Relaxed structures from a DFT study of Ce on Mo's site in MoS2 (R3m)

They can include metastable forms and reference structures, such as a clean host or a free molecule. Learned potentials proposed many of the starting structures, and made any amorphous part.

A periodic cell (CeMo15S32), relaxed in r2SCAN+rVV10 with forces of up to 0.13 eV/Å left:
48
Lattice="6.3508 -3.6667 -6.1949 0 7.3333 -6.1949 6.3508 3.6667 6.1949" pbc="T T T"
S 6.355 -1.582 -7.797
S 4.757 0.98 -7.761
S 7.953 0.981 -7.761
S 3.22 3.628 -7.768
S 6.354 3.664 -7.769
S 1.792 6.298 -7.815
S 10.919 6.298 -7.816
Mo 4.754 -0.81 -6.191
Mo 7.955 -0.808 -6.189
Mo 3.183 1.838 -6.196
Mo 9.526 1.839 -6.195
Mo 6.355 1.863 -6.195
Mo 1.659 4.516 -6.207
Mo 11.049 4.517 -6.207
Mo 4.787 4.574 -6.206
Mo 7.921 4.575 -6.206
Mo 3.277 7.296 -6.199
Mo 6.354 7.327 -6.203
Mo 9.432 7.296 -6.201
S 6.354 -1.581 -4.585
S 4.756 0.989 -4.622
S 7.953 0.99 -4.622
S 3.221 3.64 -4.635
S 9.488 3.641 -4.634
S 6.354 3.679 -4.634
S 1.799 6.301 -4.587
S 10.911 6.302 -4.587
S 4.824 6.4 -4.637
S 7.886 6.401 -4.638
S 4.821 -0.931 -1.574
S 7.888 -0.931 -1.574
S 3.138 7.295 -1.572
S 3.169 1.836 -1.532
S 6.353 1.841 -1.548
S 9.539 1.836 -1.533
S 4.769 4.577 -1.548
S 7.939 4.577 -1.55
S 6.354 7.326 -1.546
Mo 4.757 2.745 0.007
Mo 7.95 2.745 0.005
Mo 6.354 5.498 0.001
Ce 6.354 10.989 -0.002
S 3.167 1.83 1.534
S 9.54 1.831 1.532
S 6.354 7.34 1.526
S 6.354 1.835 1.552
S 4.769 4.585 1.558
S 7.94 4.585 1.557

A periodic cell (CeMo15S32, atomic moments summing to 1.7 μB), relaxed in r2SCAN+rVV10 with forces of up to 0.13 eV/Å left:
48
Lattice="6.3508 -3.6667 -6.1949 0 7.3333 -6.1949 6.3508 3.6667 6.1949" pbc="T T T"
S 6.354 -1.605 -7.805
S 4.759 0.966 -7.762
S 7.95 0.966 -7.762
S 3.235 3.632 -7.778
S 9.474 3.632 -7.779
S 6.354 3.664 -7.767
S 1.803 6.301 -7.818
S 10.908 6.303 -7.818
Mo 4.739 -0.826 -6.194
Mo 7.969 -0.826 -6.194
Mo 3.183 1.844 -6.199
Mo 9.525 1.844 -6.199
Mo 6.354 1.855 -6.197
Mo 1.698 4.51 -6.199
Mo 11.01 4.511 -6.199
Mo 4.788 4.578 -6.201
Mo 7.92 4.578 -6.202
Ce 0.005 7.311 -6.183
Mo 3.289 7.312 -6.202
Mo 6.354 7.321 -6.2
Mo 9.421 7.311 -6.202
S 6.354 -1.593 -4.576
S 4.756 0.973 -4.627
S 7.952 0.973 -4.628
S 3.238 3.632 -4.62
S 9.471 3.633 -4.621
S 6.355 3.67 -4.633
S 1.819 6.293 -4.571
S 10.89 6.294 -4.573
S 4.824 6.403 -4.628
S 7.885 6.403 -4.628
S 4.822 -0.932 -1.577
S 7.887 -0.932 -1.577
S 6.354 1.839 -1.551
S 4.772 4.588 -1.555
S 7.936 4.588 -1.555
S 3.177 1.834 -1.545
S 9.532 1.835 -1.545
S 6.354 7.364 -1.533
Mo 4.761 2.755 -0.002
Mo 7.947 2.755 -0.002
Mo 6.354 5.515 -0.003
S 3.177 1.83 1.537
S 6.354 1.838 1.546
S 9.53 1.831 1.537
S 6.354 7.371 1.522
S 4.772 4.59 1.552
S 7.936 4.59 1.552

A periodic cell (CeMo15S32, charge +2), relaxed in r2SCAN+rVV10 with forces of up to 0.20 eV/Å left:
48
Lattice="6.3508 -3.6667 -6.1949 0 7.3333 -6.1949 6.3508 3.6667 6.1949" pbc="T T T"
S 6.362 -1.593 -7.781
S 4.765 0.98 -7.759
S 3.264 3.631 -7.786
S 9.47 3.631 -7.786
S 6.366 3.669 -7.762
S 1.839 6.297 -7.801
S 10.898 6.299 -7.8
Mo 4.746 -0.814 -6.191
Mo 7.981 -0.817 -6.193
Mo 3.186 1.854 -6.195
Mo 6.365 1.858 -6.193
Mo 1.748 4.501 -6.191
Mo 10.986 4.504 -6.192
Mo 4.802 4.587 -6.199
Mo 7.931 4.587 -6.2
Mo 3.323 7.312 -6.203
Mo 6.365 7.328 -6.197
Mo 9.409 7.312 -6.203
S 6.364 -1.586 -4.599
S 4.765 0.988 -4.624
S 7.965 0.986 -4.627
S 3.27 3.633 -4.605
S 9.463 3.632 -4.608
S 6.367 3.675 -4.632
S 1.853 6.296 -4.587
S 10.88 6.294 -4.586
S 4.849 6.409 -4.62
S 7.885 6.41 -4.62
S 4.851 -0.929 -1.581
S 7.884 -0.927 -1.58
S 1.613 4.645 -1.564
S 4.786 4.598 -1.553
S 7.944 4.598 -1.552
S 3.183 1.834 -1.549
S 9.547 1.836 -1.548
S 6.364 1.851 -1.545
S 6.367 7.402 -1.521
Mo 4.761 2.76 0
Mo 7.965 2.761 0
Mo 3.193 5.519 -0.002
Mo 6.365 5.535 -0.005
Ce 6.366 10.951 0.01
S 3.185 1.832 1.542
S 9.542 1.833 1.542
S 6.364 1.853 1.542
S 6.366 7.408 1.518
S 4.788 4.6 1.553
S 7.941 4.6 1.553

A periodic cell (CeMo15S32, charge -2), relaxed in r2SCAN+rVV10 with forces of up to 0.12 eV/Å left:
48
Lattice="6.3508 -3.6667 -6.1949 0 7.3333 -6.1949 6.3508 3.6667 6.1949" pbc="T T T"
Ce 6.365 3.676 -12.361
S 6.364 -1.618 -7.829
S 4.773 0.964 -7.766
S 3.222 3.653 -7.766
S 6.365 3.674 -7.768
S 1.779 6.325 -7.824
S 10.952 6.325 -7.824
Mo 4.753 -0.826 -6.195
Mo 7.977 -0.826 -6.196
Mo 3.203 1.85 -6.201
Mo 6.365 1.862 -6.201
Mo 9.528 1.85 -6.202
Mo 1.661 4.529 -6.195
Mo 11.07 4.529 -6.195
Mo 4.797 4.582 -6.2
Mo 7.934 4.582 -6.2
Mo 3.272 7.322 -6.194
Mo 6.366 7.325 -6.199
Mo 9.459 7.322 -6.193
S 4.771 0.972 -4.631
S 7.96 0.972 -4.632
S 3.227 3.647 -4.631
S 9.504 3.646 -4.631
S 6.365 3.674 -4.634
S 4.822 6.409 -4.633
S 7.909 6.408 -4.631
S 6.366 -1.587 -4.545
S 1.804 6.31 -4.546
S 10.927 6.309 -4.545
S 4.815 -0.923 -1.567
S 7.918 -0.923 -1.567
S 6.366 1.839 -1.554
S 1.607 4.631 -1.572
S 4.78 4.591 -1.553
S 7.951 4.591 -1.554
S 3.158 7.32 -1.571
S 3.188 1.841 -1.539
S 9.543 1.84 -1.539
S 6.365 7.347 -1.539
Mo 4.779 2.758 -0.002
Mo 7.951 2.758 -0.002
Mo 6.366 5.51 -0.001
S 3.187 1.841 1.533
S 9.544 1.841 1.534
S 4.777 4.592 1.55
S 6.366 7.347 1.534
S 6.366 1.839 1.551
S 7.954 4.592 1.55

A periodic cell (CeMo15S32, charge -4), relaxed in r2SCAN+rVV10 with forces of up to 0.17 eV/Å left:
48
Lattice="6.3508 -3.6667 -6.1949 0 7.3333 -6.1949 6.3508 3.6667 6.1949" pbc="T T T"
S 6.341 -1.631 -7.846
S 6.344 3.665 -7.756
S 1.812 6.298 -7.847
S 10.885 6.305 -7.848
S 4.806 6.393 -7.776
S 7.885 6.393 -7.776
Mo 4.735 -0.835 -6.217
Mo 7.951 -0.832 -6.216
Mo 3.197 1.846 -6.207
Mo 6.347 1.836 -6.21
Mo 9.492 1.847 -6.209
Mo 1.745 4.513 -6.201
Mo 10.943 4.516 -6.202
Mo 4.742 4.558 -6.202
Mo 7.949 4.557 -6.204
Mo 3.272 7.294 -6.2
Mo 6.345 7.309 -6.207
Mo 9.421 7.296 -6.203
S 6.346 3.659 -4.651
S 6.343 -1.625 -4.583
S 4.756 0.95 -4.635
S 7.936 0.951 -4.633
S 3.23 3.614 -4.585
S 9.46 3.615 -4.586
S 1.804 6.302 -4.562
S 10.886 6.305 -4.564
S 4.812 6.398 -4.625
S 7.881 6.398 -4.628
S 3.167 1.821 -1.557
S 6.343 1.834 -1.555
S 9.519 1.824 -1.56
S 1.587 4.62 -1.596
S 4.758 4.599 -1.563
S 7.931 4.6 -1.563
S 11.103 4.62 -1.593
S 3.112 7.286 -1.627
S 9.577 7.284 -1.625
S 6.345 7.398 -1.507
Mo 4.748 2.758 -0.013
Mo 7.94 2.759 -0.014
Mo 6.345 5.527 -0.008
Ce 6.344 10.943 -0.017
S 3.157 1.827 1.525
S 6.345 1.839 1.533
S 9.53 1.828 1.524
S 4.757 4.599 1.541
S 7.932 4.598 1.542
S 6.343 7.398 1.492

A periodic cell (CeMo15S32, charge -4, atomic moments summing to 1.7 μB), relaxed in r2SCAN+rVV10 with forces of up to 0.12 eV/Å left:
48
Lattice="6.3508 -3.6667 -6.1949 0 7.3333 -6.1949 6.3508 3.6667 6.1949" pbc="T T T"
S 6.351 -1.621 -7.831
S 4.764 0.958 -7.776
S 3.233 3.635 -7.786
S 9.478 3.638 -7.785
S 6.356 3.666 -7.773
S 1.805 6.309 -7.833
S 10.91 6.316 -7.832
S 4.815 6.395 -7.768
S 7.899 6.398 -7.765
Mo 4.743 -0.824 -6.201
Mo 7.956 -0.817 -6.201
Mo 3.201 1.841 -6.203
Mo 9.51 1.843 -6.203
Mo 6.354 1.861 -6.206
Mo 1.715 4.529 -6.195
Mo 10.996 4.534 -6.195
Mo 4.792 4.566 -6.201
Mo 7.92 4.566 -6.201
Ce 0.011 7.307 -6.173
Mo 3.28 7.293 -6.192
Mo 6.355 7.311 -6.199
Mo 9.434 7.302 -6.193
S 6.351 -1.594 -4.553
S 4.764 0.966 -4.63
S 7.944 0.97 -4.629
S 3.241 3.629 -4.614
S 9.471 3.632 -4.613
S 6.355 3.662 -4.635
S 4.823 6.393 -4.624
S 7.891 6.397 -4.627
S 1.825 6.296 -4.541
S 10.891 6.304 -4.542
S 1.592 4.628 -1.582
S 4.768 4.594 -1.557
S 7.937 4.596 -1.556
S 3.166 1.824 -1.539
S 6.351 1.836 -1.545
S 9.536 1.827 -1.544
S 6.353 7.383 -1.515
Mo 4.751 2.756 -0.002
Mo 7.953 2.757 -0.003
Mo 6.351 5.524 -0.003
S 3.161 1.83 1.529
S 6.352 1.838 1.543
S 9.541 1.833 1.532
S 7.94 4.598 1.548
S 6.354 7.382 1.508
S 4.766 4.596 1.55

A periodic cell (CeMo15S32, charge -3, atomic moments summing to 0.9 μB), relaxed in r2SCAN+rVV10 with forces of up to 0.11 eV/Å left:
48
Lattice="6.3508 -3.6667 -6.1949 0 7.3333 -6.1949 6.3508 3.6667 6.1949" pbc="T T T"
S 6.365 -1.618 -7.83
S 4.774 0.963 -7.773
S 3.235 3.644 -7.78
S 6.366 3.672 -7.768
S 1.804 6.32 -7.826
S 10.929 6.321 -7.825
Mo 4.763 -0.819 -6.198
Mo 7.967 -0.818 -6.198
Mo 3.21 1.851 -6.202
Mo 6.366 1.86 -6.203
Mo 9.52 1.852 -6.202
Mo 1.711 4.533 -6.193
Mo 11.019 4.535 -6.192
Mo 4.794 4.576 -6.2
Mo 7.937 4.575 -6.2
Ce 0.016 7.321 -6.163
Mo 3.286 7.309 -6.192
Mo 6.366 7.324 -6.2
Mo 9.447 7.309 -6.192
S 4.774 0.972 -4.629
S 7.957 0.973 -4.629
S 3.244 3.637 -4.616
S 9.488 3.637 -4.615
S 6.365 3.67 -4.636
S 4.832 6.405 -4.627
S 7.9 6.406 -4.627
S 6.365 -1.583 -4.545
S 1.83 6.303 -4.541
S 10.903 6.304 -4.541
S 4.822 -0.927 -1.571
S 7.91 -0.927 -1.57
S 6.365 1.842 -1.552
S 1.605 4.631 -1.579
S 4.78 4.599 -1.553
S 7.95 4.599 -1.553
S 3.145 7.312 -1.585
S 3.182 1.836 -1.536
S 9.548 1.836 -1.536
S 6.365 7.378 -1.519
Mo 4.776 2.762 -0.002
Mo 7.954 2.762 -0.002
Mo 6.365 5.524 0
S 3.179 1.837 1.529
S 6.365 1.843 1.548
S 9.551 1.838 1.529
S 4.777 4.599 1.548
S 7.954 4.599 1.549
S 6.365 7.377 1.519

A periodic cell (CeMo15S32, charge -1, atomic moments summing to 0.8 μB), relaxed in r2SCAN+rVV10 with forces of up to 0.13 eV/Å left:
48
Lattice="6.3508 -3.6667 -6.1949 0 7.3333 -6.1949 6.3508 3.6667 6.1949" pbc="T T T"
S 6.354 -1.595 -7.815
S 4.759 0.972 -7.763
S 7.949 0.972 -7.763
S 3.217 3.636 -7.767
S 6.354 3.666 -7.768
S 1.785 6.305 -7.823
S 10.926 6.306 -7.824
S 4.814 6.402 -7.766
S 7.895 6.402 -7.766
Mo 4.747 -0.819 -6.194
Mo 7.961 -0.819 -6.194
Mo 3.187 1.84 -6.198
Mo 9.522 1.841 -6.197
Mo 6.354 1.86 -6.197
Mo 1.654 4.519 -6.203
Mo 11.054 4.52 -6.203
Mo 4.787 4.575 -6.202
Mo 7.922 4.575 -6.203
Ce 0.004 7.329 -6.193
Mo 3.27 7.306 -6.199
Mo 6.354 7.324 -6.201
Mo 9.439 7.306 -6.2
S 6.354 -1.59 -4.57
S 4.758 0.977 -4.625
S 7.951 0.978 -4.626
S 3.218 3.64 -4.632
S 9.491 3.641 -4.633
S 6.355 3.673 -4.633
S 1.794 6.303 -4.572
S 10.916 6.304 -4.573
S 4.817 6.401 -4.635
S 7.893 6.401 -4.635
S 6.354 1.837 -1.552
S 4.769 4.581 -1.551
S 7.94 4.581 -1.552
S 3.142 7.303 -1.572
S 3.173 1.836 -1.537
S 9.535 1.836 -1.537
S 6.354 7.332 -1.544
Mo 4.763 2.749 0.002
Mo 7.944 2.749 0.001
Mo 6.354 5.5 0
S 3.171 1.831 1.533
S 9.537 1.831 1.532
S 6.354 7.34 1.529
S 6.354 1.834 1.553
S 4.768 4.584 1.555
S 7.94 4.584 1.555

A periodic cell (CeMo15S32, charge +1, atomic moments summing to 0.9 μB), relaxed in r2SCAN+rVV10 with forces of up to 0.15 eV/Å left:
48
Lattice="6.3508 -3.6667 -6.1949 0 7.3333 -6.1949 6.3508 3.6667 6.1949" pbc="T T T"
S 6.354 -1.61 -7.792
S 4.757 0.975 -7.756
S 7.953 0.975 -7.756
S 3.23 3.629 -7.777
S 9.477 3.629 -7.778
S 6.353 3.665 -7.765
S 1.796 6.306 -7.817
S 10.912 6.305 -7.819
Mo 4.753 -0.815 -6.191
Mo 7.957 -0.816 -6.191
Mo 3.181 1.843 -6.194
Mo 9.53 1.844 -6.195
Mo 6.356 1.858 -6.192
Mo 1.696 4.509 -6.204
Mo 11.013 4.508 -6.205
Mo 4.785 4.577 -6.203
Mo 7.924 4.577 -6.204
Mo 3.298 7.299 -6.204
Mo 9.409 7.297 -6.206
S 6.355 -1.608 -4.592
S 4.754 0.982 -4.624
S 7.957 0.982 -4.625
S 3.232 3.636 -4.62
S 9.476 3.636 -4.621
S 6.355 3.677 -4.635
S 1.809 6.304 -4.586
S 10.898 6.303 -4.587
S 4.83 6.404 -4.631
S 7.88 6.402 -4.63
S 4.827 -0.93 -1.578
S 7.88 -0.932 -1.58
S 4.772 4.586 -1.55
S 7.936 4.586 -1.55
S 3.169 1.833 -1.54
S 6.353 1.847 -1.548
S 9.54 1.833 -1.54
S 6.354 7.358 -1.54
Mo 6.356 -0.004 -0.008
Mo 4.75 2.748 0.003
Mo 7.959 2.748 0.002
Mo 6.355 5.511 0
Ce 6.354 10.964 0.001
S 3.169 1.826 1.535
S 6.355 1.842 1.547
S 9.54 1.825 1.534
S 6.354 7.369 1.524
S 4.774 4.589 1.556
S 7.935 4.588 1.556

A periodic cell (CeMo31S64), relaxed in r2SCAN+rVV10:
96
Lattice="-12.7017 0 0 -6.3508 -11 0 -6.3508 -3.6667 12.3898" pbc="T T T"
Ce -6.354 -10.996 0.01
Mo -7.957 -8.15 0
Mo -4.749 -8.148 -0.001
S -15.884 -9.167 1.53
S -12.703 -9.157 1.55
S -9.522 -9.164 1.533
S -14.285 -6.414 1.55
S -12.7 -3.655 1.529
S -6.351 -8.933 1.624
S -11.119 -6.413 1.551
S -7.951 -6.353 1.558
S -4.749 -6.353 1.557
S -9.486 -3.696 1.555
S -6.351 -3.659 1.565
S -3.213 -3.696 1.554
S -10.916 -1.025 1.621
S -1.782 -1.023 1.625
S -7.884 -0.927 1.553
S -4.815 -0.926 1.554
S -19.053 -10.993 4.637
S -15.876 -10.995 4.637
S -12.701 -10.994 4.637
S -9.527 -10.995 4.638
S -17.466 -8.242 4.638
S -14.292 -8.244 4.635
S -11.112 -8.244 4.635
S -7.938 -8.242 4.639
S -15.878 -5.493 4.637
S -12.702 -5.491 4.636
S -9.526 -5.494 4.639
S -6.351 -5.495 4.641
S -14.291 -2.744 4.639
S -11.113 -2.744 4.64
S -7.939 -2.743 4.64
S -4.762 -2.743 4.64
Mo -19.053 -12.828 6.191
Mo -15.877 -12.827 6.192
Mo -12.702 -12.827 6.193
Mo -9.527 -12.827 6.193
Mo -17.465 -10.077 6.19
Mo -14.29 -10.077 6.189
Mo -11.114 -10.076 6.189
Mo -7.939 -10.077 6.191
Mo -15.878 -7.327 6.19
Mo -12.702 -7.328 6.186
Mo -9.527 -7.328 6.191
Mo -6.352 -7.328 6.193
Mo -14.29 -4.578 6.191
Mo -11.115 -4.578 6.191
Mo -7.94 -4.579 6.194
Mo -4.763 -4.578 6.193
S -19.052 -10.995 7.744
S -15.876 -10.994 7.746
S -12.701 -10.991 7.743
S -9.527 -10.994 7.747
S -17.463 -8.245 7.747
S -14.288 -8.245 7.741
S -11.114 -8.245 7.742
S -7.939 -8.245 7.748
S -15.874 -5.497 7.744
S -12.701 -5.498 7.743
S -9.529 -5.497 7.745
S -6.35 -5.496 7.749
S -14.289 -2.746 7.747
S -11.114 -2.746 7.747
S -7.938 -2.745 7.748
S -4.763 -2.745 7.748
S -19.053 -12.82 10.835
S -12.703 -12.61 10.775
S -20.636 -10.081 10.835
S -17.47 -10.081 10.835
S -14.299 -10.024 10.827
S -11.103 -10.022 10.829
S -15.837 -7.362 10.824
S -9.564 -7.36 10.827
S -12.701 -7.327 10.816
S -17.282 -4.682 10.769
S -8.121 -4.68 10.769
S -14.237 -4.593 10.826
S -11.162 -4.592 10.827
S -22.235 -12.829 10.854
S -15.872 -12.828 10.856
S -19.053 -7.324 10.852
Mo -19.052 -14.663 12.384
Mo -20.647 -11.914 12.387
Mo -17.463 -11.912 12.388
Mo -19.054 -9.157 12.386
Mo -15.875 -9.158 12.385
Mo -9.529 -9.157 12.385
Mo -12.703 -9.131 12.387
Mo -17.395 -6.471 12.383
Mo -8.008 -6.471 12.385
Mo -14.266 -6.423 12.384
Mo -11.139 -6.423 12.385
Mo -15.789 -3.695 12.384
Mo -9.615 -3.69 12.387

A periodic cell (CeMo31S64, charge -2), relaxed in r2SCAN+rVV10 with forces of up to 0.18 eV/Å left:
96
Lattice="-12.7017 0 0 -6.3508 -11 0 -6.3508 -3.6667 12.3898" pbc="T T T"
Ce -19.054 -10.996 0.032
Mo -14.29 -8.248 0.002
Mo -11.115 -8.249 0.003
Mo -7.96 -8.173 0.006
Mo -4.743 -8.173 0.006
Mo -12.703 -5.498 0.002
Mo -9.509 -5.487 0
Mo -6.351 -5.474 0.001
Mo -3.194 -5.486 0
Mo -11.061 -2.801 0.006
Mo -7.919 -2.759 0.001
Mo -4.784 -2.76 0.001
Mo -1.643 -2.801 0.006
Mo -9.453 -0.018 0.006
Mo -6.351 -0.019 0.001
Mo -3.251 -0.018 0.006
S -15.879 -9.166 1.543
S -9.524 -9.166 1.543
S -12.702 -3.662 1.542
S -12.703 -9.167 1.551
S -14.292 -6.415 1.551
S -11.114 -6.415 1.551
S -7.946 -6.374 1.565
S -4.755 -6.374 1.565
S -9.496 -3.691 1.565
S -6.352 -3.665 1.567
S -3.207 -3.692 1.565
S -7.899 -0.928 1.565
S -4.803 -0.929 1.565
S -6.35 -8.948 1.661
S -10.927 -1.022 1.661
S -1.773 -1.021 1.661
S -19.052 -10.998 4.637
S -15.876 -10.998 4.64
S -12.701 -10.998 4.636
S -9.527 -10.997 4.64
S -17.463 -8.248 4.64
S -14.29 -8.249 4.634
S -11.112 -8.249 4.633
S -7.94 -8.248 4.64
S -15.877 -5.498 4.636
S -12.701 -5.497 4.633
S -9.526 -5.499 4.636
S -6.351 -5.498 4.64
S -14.288 -2.749 4.64
S -11.114 -2.75 4.64
S -7.939 -2.748 4.64
S -4.763 -2.748 4.64
Mo -19.053 -12.832 6.195
Mo -15.877 -12.832 6.195
Mo -12.702 -12.83 6.194
Mo -17.465 -10.081 6.195
Mo -14.289 -10.08 6.192
Mo -11.116 -10.08 6.192
Mo -7.939 -10.081 6.195
Mo -15.876 -7.33 6.191
Mo -12.702 -7.331 6.188
Mo -9.528 -7.331 6.192
Mo -6.351 -7.331 6.194
Mo -14.289 -4.583 6.191
Mo -11.115 -4.583 6.192
Mo -7.941 -4.582 6.195
Mo -4.762 -4.582 6.194
Mo -3.177 -1.832 6.194
S -12.702 -10.994 7.747
S -14.288 -8.247 7.747
S -11.116 -8.247 7.747
S -15.873 -5.5 7.747
S -12.702 -5.501 7.747
S -9.531 -5.501 7.747
S -19.053 -10.998 7.752
S -15.876 -10.998 7.752
S -9.528 -10.998 7.752
S -17.464 -8.247 7.752
S -7.94 -8.247 7.752
S -6.351 -5.498 7.753
S -14.29 -2.75 7.752
S -11.114 -2.75 7.752
S -7.938 -2.749 7.754
S -4.764 -2.749 7.754
S -19.052 -12.833 10.843
S -12.701 -12.643 10.759
S -20.641 -10.081 10.843
S -17.465 -10.082 10.843
S -14.294 -10.046 10.829
S -11.107 -10.046 10.829
S -15.849 -7.353 10.829
S -9.554 -7.354 10.829
S -12.702 -7.331 10.825
S -17.3 -4.675 10.758
S -8.1 -4.674 10.76
S -14.255 -4.594 10.829
S -11.147 -4.595 10.83
S -22.232 -12.834 10.858
S -15.873 -12.834 10.859
S -19.052 -7.327 10.858

A periodic cell (CeMo31S64, charge -1, atomic moments summing to 0.8 μB), relaxed in r2SCAN+rVV10:
96
Lattice="-12.7017 0 0 -6.3508 -11 0 -6.3508 -3.6667 12.3898" pbc="T T T"
Ce -19.055 -10.998 0.019
Mo -14.29 -8.246 0
Mo -11.116 -8.245 0
Mo -7.961 -8.155 0.002
Mo -4.743 -8.153 0.002
Mo -12.703 -5.498 -0.001
Mo -11.048 -2.81 -0.001
Mo -1.654 -2.81 0
Mo -9.437 -0.024 0
Mo -3.265 -0.021 0.001
S -15.88 -9.165 1.536
S -9.526 -9.163 1.537
S -12.701 -3.662 1.535
S -12.703 -9.16 1.554
S -6.35 -8.928 1.639
S -14.288 -6.415 1.554
S -11.117 -6.414 1.555
S -7.95 -6.359 1.564
S -4.751 -6.358 1.563
S -9.487 -3.698 1.562
S -6.351 -3.662 1.567
S -3.214 -3.697 1.562
S -10.912 -1.029 1.637
S -1.788 -1.028 1.639
S -7.887 -0.929 1.561
S -4.814 -0.929 1.562
S -19.053 -10.996 4.634
S -15.876 -10.997 4.636
S -12.701 -10.996 4.636
S -9.527 -10.996 4.637
S -17.464 -8.245 4.637
S -14.29 -8.247 4.632
S -11.112 -8.247 4.632
S -7.939 -8.245 4.637
S -15.877 -5.496 4.636
S -12.701 -5.495 4.633
S -9.526 -5.496 4.636
S -6.351 -5.497 4.64
S -14.29 -2.747 4.637
S -11.113 -2.747 4.637
S -7.938 -2.746 4.639
S -4.763 -2.746 4.639
Mo -19.053 -12.83 6.19
Mo -15.877 -12.83 6.191
Mo -12.702 -12.829 6.192
Mo -9.527 -12.83 6.191
Mo -17.465 -10.079 6.189
Mo -14.29 -10.079 6.188
Mo -11.114 -10.078 6.188
Mo -7.939 -10.079 6.19
Mo -15.876 -7.33 6.188
Mo -12.702 -7.33 6.185
Mo -9.527 -7.33 6.189
Mo -6.351 -7.33 6.191
Mo -14.289 -4.58 6.189
Mo -11.115 -4.58 6.189
Mo -7.94 -4.58 6.193
Mo -4.762 -4.58 6.193
S -19.052 -10.996 7.744
S -15.876 -10.995 7.745
S -12.702 -10.991 7.742
S -9.527 -10.996 7.746
S -17.463 -8.246 7.746
S -14.287 -8.246 7.741
S -11.116 -8.246 7.741
S -7.94 -8.246 7.746
S -15.873 -5.499 7.742
S -12.702 -5.499 7.741
S -9.53 -5.499 7.742
S -6.351 -5.497 7.749
S -14.289 -2.748 7.746
S -11.114 -2.748 7.746
S -7.939 -2.747 7.748
S -4.763 -2.747 7.749
S -19.053 -12.825 10.834
S -12.701 -12.613 10.769
S -20.637 -10.082 10.834
S -17.468 -10.082 10.834
S -14.298 -10.03 10.825
S -11.104 -10.029 10.826
S -15.839 -7.361 10.824
S -9.562 -7.361 10.825
S -12.702 -7.329 10.819
S -17.28 -4.685 10.767
S -8.122 -4.684 10.765
S -14.241 -4.596 10.825
S -11.159 -4.595 10.826
S -22.231 -12.83 10.855
S -15.875 -12.83 10.856
S -19.052 -7.329 10.855
Mo -15.873 -9.159 12.387
Mo -9.531 -9.158 12.387
Mo -12.702 -9.138 12.388
Mo -14.269 -6.424 12.387
Mo -11.135 -6.424 12.388
Mo -12.701 -3.668 12.387

A periodic cell (CeMo15S32, charge +1, net moment 1 μB), relaxed in HSE06:
48
Lattice="6.3508 -3.6667 -6.1949 0 7.3333 -6.1949 6.3508 3.6667 6.1949" pbc="T T T"
S 6.355 -1.589 -7.777
S 3.235 3.626 -7.758
S 9.473 3.625 -7.76
S 1.808 6.299 -7.796
S 10.897 6.297 -7.798
S 4.831 6.4 -7.755
S 7.876 6.398 -7.761
S 4.758 0.984 -7.744
S 7.955 0.983 -7.744
S 6.354 3.665 -7.748
Mo 4.746 -0.794 -6.193
Mo 7.963 -0.797 -6.193
Mo 3.178 1.838 -6.194
Mo 6.357 1.859 -6.193
Mo 1.701 4.5 -6.202
Mo 11.008 4.496 -6.203
Mo 4.789 4.576 -6.201
Mo 7.92 4.577 -6.202
Mo 3.305 7.298 -6.203
Mo 9.394 7.294 -6.205
S 6.355 -1.588 -4.61
S 4.756 0.988 -4.639
S 7.958 0.987 -4.639
S 3.236 3.63 -4.638
S 9.473 3.63 -4.638
S 6.355 3.673 -4.649
S 1.82 6.296 -4.605
S 10.882 6.293 -4.605
S 4.833 6.401 -4.646
S 7.875 6.398 -4.641
S 3.173 1.837 -1.519
S 6.354 1.843 -1.537
S 9.538 1.834 -1.518
S 4.774 4.585 -1.537
S 7.937 4.584 -1.537
S 6.352 7.35 -1.518
Mo 6.358 -0.003 -0.006
Mo 4.764 2.754 0.001
Mo 7.946 2.754 0.001
Mo 3.183 5.507 0
Mo 6.357 5.504 0
Ce 6.348 10.974 0.002
S 3.172 1.83 1.513
S 6.355 1.839 1.535
S 9.538 1.826 1.511
S 4.775 4.586 1.541
S 7.936 4.585 1.541
S 6.352 7.361 1.504

A periodic cell (CeMo15S32), relaxed in HSE06:
48
Lattice="6.3508 -3.6667 -6.1949 0 7.3333 -6.1949 6.3508 3.6667 6.1949" pbc="T T T"
S 6.354 -1.583 -7.77
S 6.354 3.667 -7.751
S 1.794 6.302 -7.789
S 10.916 6.302 -7.79
S 4.756 0.984 -7.743
S 7.952 0.984 -7.742
S 3.218 3.63 -7.747
S 9.49 3.629 -7.747
S 4.826 6.401 -7.749
S 7.883 6.401 -7.75
Mo 4.752 -0.803 -6.192
Mo 7.956 -0.803 -6.191
Mo 3.185 1.839 -6.195
Mo 9.524 1.839 -6.195
Mo 6.354 1.866 -6.195
Mo 1.655 4.513 -6.205
Mo 11.054 4.513 -6.206
Mo 4.788 4.571 -6.205
Mo 7.922 4.571 -6.205
Mo 3.29 7.295 -6.2
Mo 9.42 7.295 -6.202
S 3.22 3.638 -4.654
S 9.489 3.639 -4.654
S 6.355 3.678 -4.653
S 4.828 6.398 -4.656
S 7.883 6.398 -4.656
S 6.354 -1.585 -4.614
S 4.755 0.99 -4.642
S 7.953 0.991 -4.641
S 1.799 6.304 -4.614
S 10.91 6.304 -4.615
S 3.168 1.836 -1.512
S 6.353 1.843 -1.53
S 9.539 1.837 -1.514
S 4.767 4.579 -1.53
S 7.94 4.58 -1.531
S 6.354 7.325 -1.526
Mo 6.356 -0.003 -0.007
Mo 4.758 2.746 0.006
Mo 7.95 2.747 0.005
Mo 6.354 5.493 0.001
Ce 6.354 10.976 -0.005
S 3.167 1.83 1.514
S 6.355 1.836 1.535
S 9.541 1.83 1.512
S 4.768 4.584 1.539
S 7.941 4.584 1.539
S 6.354 7.336 1.51
